Simulation summary

DFT (LDA) run on cubic perovskite BiKO3 finished: volume = 14.8 Å³ per atom
rev-vdW-DF2 run on Cr2SeTe (space group P4mm), +2.4% uniaxial strain along [100], other dimensions held finished: mean distance to the nearest neighbour = 2.475 Å, shortest distance from Cr to its first shell of neighbours = 2.430 Å, longest distance from Cr to its first shell of neighbours = 2.609 Å
LAK run on Pd3AuBiSn (space group P3m1) finished: volume = 20.4 Å³ per atom
DFT-PBEsol run on marcasite FeS2 (space group Pnnm) finished: shear modulus (Hill average) = 138.9 GPa, Young's modulus (Hill average) = 329.0 GPa, Poisson's ratio (Hill average) = 0.184, longitudinal speed of sound in a polycrystal = 8.387 km/s, transverse speed of sound in a polycrystal = 5.218 km/s [experiment: FeS2 (pyrite, Pa-3): shear modulus 125.7 GPa (298 K, Voigt-Reuss-Hill average), Young's modulus 286.8 GPa (298 K, average value), Poisson's ratio 0.16 (isotropic mean value for mineral), longitudinal speed of sound 8.4 km/s, transverse speed of sound 5.45 km/s]
DFT-PBE run on FeKTe2 (space group No. 15), +3% biaxial strain in (010), no Poisson relaxation finished: theoretical smallest direct gap = 0.484 eV
DFT-PBEsol run on ordered Ga0.5Al0.5N (space group No. 160) finished: theoretical smallest direct gap = 2.665 eV
WC run on Ga2Cd4AgIr (space group No. 160) finished: density of states within about 0.2 eV of the Fermi level = 0.400 states/eV per atom
DFT-PBE run on AlGa2P2Sb (space group No. 156), in the Ga2AlAs2Sb lattice (remark: without LO-TO splitting) finished: highest zone-center phonon frequency = 377 cm⁻¹
PW91 run on Bi2MgO5 (space group No. 63), pressurized to 9 GPa finished: density of states within about 0.4 eV of the Fermi level = 0.272 states/eV per atom
DFT-PBEsol run on α-Sr2VO4 (space group I4/mmm) finished: volume = 12.8 Å³ per atom [experiment: volume 13.22 Å³/atom (diffraction)]
DFT-r2SCAN run on SrHfSb2Te2 (space group P4mm) finished: volume = 28.6 Å³ per atom
DFT-PBE run on Mn4SiP8 (space group No. 88) finished: lattice constant a = 11.13 Å, lattice constant c = 6.452 Å